C5FeSe5 (C2/c) | DFT (LDA) | atomic volume: 22.0 Å3/atom
CeAg2In (Fm-3m) | OFR2 (remark: doubtful) | atomic volume: 21.8 Å3/atom [experiment: volume = 22.45 Å³/atom (diffraction)]
Bi3S3O2 (I4/mmm), pressure: 1 GPa | PET-OMAD-S+D3(BJ) (machine-learned potential) | atomic volume: 19.3 Å3/atom [experiment: Bi3S3O2 (I4/mmm) at ambient pressure: volume = 20.31 Å³/atom (diffraction)]
HfW2S8 (P-3m1) | r2SCAN+D3(BJ) | atomic volume: 25.3 Å3/atom
Ca2CuInO3S (P4/nmm) | MACE-MPA-0 (machine-learned potential) | atomic volume: 15.7 Å3/atom
hexagonal zirconium ruthenium phosphide | PET-OMat-S (machine-learned potential) | atomic volume: 15.3 Å3/atom
BaCuPS4 (I-4), +1.5% isotropic strain within the (001) plane | DFT-r2SCAN | atomic volume: 26.2 Å3/atom
K2LiScBr6 (I4/m), +1.5% isotropic strain within the (001) plane | DFT-r2SCAN | atomic volume: 30.1 Å3/atom
In2Ga5N5Sb2 (R3m) | SevenNet-0 (machine-learned potential) | atomic volume: 16.9 Å3/atom
CoPtPd2Si5 (P3m1), +3% uniaxial strain along [0001] | HSEsol+SOC | atomic volume: 14.9 Å3/atom
Zr2PtNiSi4 (Pm), +1.5% biaxial strain in the (100) plane | DFT-r2SCAN | atomic volume: 16.1 Å3/atom
HfPdNiGa (F-43m) | DFT-r2SCAN | atomic volume: 15.0 Å3/atom
BaCdMnO4 (Fmm2) | DFT-r2SCAN | atomic volume: 13.0 Å3/atom
selenium (Se) (C2221), -0.5% uniaxial deformation along [100] | rev-vdW-DF2 | atomic volume: 28.1 Å3/atom [experiment: unstrained Se (P21/c): volume = 30.13 Å³/atom (diffraction)]
C2H6Cl2SO (P21), pressure: 4 GPa | rVV10 | atomic volume: 10.5 Å3/atom
NaUO4 (R-3m), +2.4% biaxial strain in the (0001) plane | r2SCAN+SOC | atomic volume: 13.5 Å3/atom [experiment: unstrained NaUO4 (R-3m): volume = 13.28 Å³/atom (diffraction)]
aluminum fluoride (AlF3) (Pm-3m) | PET-OMAD-S (machine-learned potential) | atomic volume: 11.8 Å3/atom [experiment: AlF3 (R-3c): volume = 10.90 Å³/atom (diffraction)]
RbSeO2F (P21/m), -0.8% isotropic strain within the (001) plane | DFT-r2SCAN | atomic volume: 19.9 Å3/atom
carbon dioxide (CO2) (R-3m) | rVV10 (remark: doubtful: two programs disagree under rVV10) | atomic volume: 13.7 Å3/atom [experiment: CO2 (Pa-3): volume = 14.82 Å³/atom (150 K, diffraction)]
Ta4AuC2As (P-6m2) | TM | atomic volume: 14.3 Å3/atom
Hg4Se2STe (I-42m) | DFT-PBEsol | atomic volume: 29.4 Å3/atom
LaZnPTe (R-3m) | r2SCAN+D3(BJ) | atomic volume: 27.6 Å3/atom
AlTaO4 (P21/c) | MACE-MPA-0 (machine-learned potential) | atomic volume: 10.4 Å3/atom [experiment: AlTaO4 (C2/m): volume = 11.73 Å³/atom (diffraction)]
Ir3CuAl6 (P3m1), -2% isotropic strain within the (0001) plane | MACE-MPA-0 (machine-learned potential) | atomic volume: 15.3 Å3/atom